Computed values

formula, symmetry, system, method, remark, result, expt.
WSSe, P-3m1, -, r²SCAN+D3(BJ), -, harmonic mean of the directional hole effective masses 0.748 mₑ, -
ZnSnO3(100) surface, C2/m, 10.4 Å film, HSE06@PBE, -, conduction band minimum below the vacuum level 4.93 eV, -
TiCo2Mn(110) surface, Fm-3m, 6.0 Å film, r2SCAN, doubtful, magnetic moment 1.16 Bohr magnetons per atom, -
AlGaSb2, P-4m2, -, LDA, -, mean atomic volume 28.1 A^3/atom, -
Na4SnS4(001) surface, P-421c, 6.9 Å film, PBEsol, -, ionisation energy 5.93 eV, -
HgMg3S2Te2(11-20) surface, P3m1, 10.8 Å film, PBEsol, -, ionisation energy 5.25 eV, -
HgZn5S3Se3, P3m1, -, PBEsol, -, shear modulus (VRH average) 27.18 GPa; VRH Young's modulus 72.00 GPa; C11 109.3 GPa; C12 48.31 GPa, -
MnS, R-3m, "neutral V_{S}, 28-atom cell, S-rich", PBEsol, -, formation energy 2.91 eV, -
In3GaN3As, P3m1, -, PET-OMat-S (machine-learned potential), -, mean atomic volume 17.7 A^3/atom, -
HfTa2Nb2C5(010) surface, Cm, 4.5 Å film, PBE, doubtful: it includes the strain energy of another functional's geometry, surface formation energy 1.78 J/m2, -
Zn3Ga2GeO8, Cm, -, PBE0@PBE, -, calculated band gap Eg 3.39 eV, -
InGa2As3, P3m1, "neutral V_{Ga} (site 1 of 2), 24-atom cell, from the pure elements", PBE, -, formation energy 3.06 eV, -
Cd2ZnS3(11-20) surface, P3m1, 8.1 Å film, PBEsol, -, ionisation energy 6.05 eV, -
Ti6CN5(010) surface, C2/m, 4.5 Å film, PBE, -, average distance from each atom to its closest neighbor 2.068 Å; height difference between the highest and lowest nuclei in the film 2.961 Å; smallest interatomic separation 2.019 Å, -
half-Heusler HfNiSi(110) surface, -, 10.1 Å film, PBEsol, -, work function φ 4.08 eV, -
In2CS, R3m, "Ti substituting for In (4-fold site), 1 in 14", PBEsol, doubtful, net spin magnetization integrated over the cell 0.926 μB, -
Ga3Al5As8, Cm, -, TPSS, -, electron band mass 0.10 mₑ, -
In5GaP4As2, P1, "neutral V_{P} (site 2 of 4), 24-atom cell", PBE, doubtful, net spin magnetization integrated over the cell 0.140 μB; highest spin moment of any atom 0.008 μB, -
ordered AlP0.5As0.5, R3m, "Ge_{P} (site 1 of 2), 1 in 8", PBE, "doubtful: the moment doesn't fit the electron count, so bands are partly filled on this k-mesh", net spin magnetization integrated over the cell 0.548 μB; highest spin moment of any atom 0.058 μB, -
A15 Nb3Al, Pm-3n, "Hf_{Nb}, 1 in 24", PET-OMat-S (machine-learned potential), -, energy of substitution 0.06 eV, -
W2MoS5Se, -, "neutral S-on-W antisite (next to 5 S and 1 Se) in a sheet, 27-atom cell, from the pure elements", r2SCAN, -, formation energy 6.08 eV, -
ZrO2, Pca21, "neutral O_{i}, 24-atom cell, Zr-rich", LDA, doubtful: it includes the strain energy of another functional's geometry, formation energy 6.66 eV, -
MgHf2O5(001) surface, Cmcm, 10.4 Å film, PBE, doubtful: it includes the strain energy of another functional's geometry, surface formation energy 1.74 J/m2, -
ordered Hf0.5Ti0.5O2(100) surface, I-4m2, 3.9 Å film, PBE, -, ionisation energy 7.16 eV, -
PdHfO3(11-20) surface, R-3, 5.5 Å film, r2SCAN, "doubtful: the cells may differ in a second way, such as a distortion that only some of them made, so their differences needn't come from the stated change", conduction band minimum below the vacuum level 4.81 eV, -
BaCr2As2, I4/mmm, "Mn substituting for Cr, 1 in 10", PBEsol, not the ground state, DOS within ~0.4 eV of EF 0.885 states/eV per atom; spin polarization near the Fermi level 3.73 %; net spin magnetization integrated over the cell 18.15 μB; highest spin moment of any atom 2.269 μB, -
2H-WSe2, -, under -0.5% of biaxial strain in the (0001) plane, PBE+D3(BJ), -, a-axis lattice constant 3.264 Å; lattice constant c 12.81 Å, "unstrained WSe2 (2H hexagonal, P63/mmc): a = 3.287, c = 12.983 Å (powder, 300 K, synchrotron XRD)"
Bi2Se3, -, "Cl_{Se} (6-fold site) in a sheet, under +1% of biaxial strain in its plane, 4.76% Cl", PBEsol, -, calculated maximum gap around the Fermi energy 0.684 eV; calculated E_gap (HOMO-LUMO) 0.000 eV, -
CaCd2As2(11-20) surface, P-3m1, 8.7 Å film, PBEsol, -, ionisation energy 4.25 eV, -
HfThSi2O8, I-4m2, -, r²SCAN+rVV10, -, formation energy from the elements -3.52 eV per atom, -
wurtzite MgTe(11-20) surface, -, 6.8 Å film, LDA, -, ionisation energy 6.07 eV, -
TaMo(100) surface, Cmmm, 9.6 Å film, PBEsol, -, work function φ 3.98 eV, -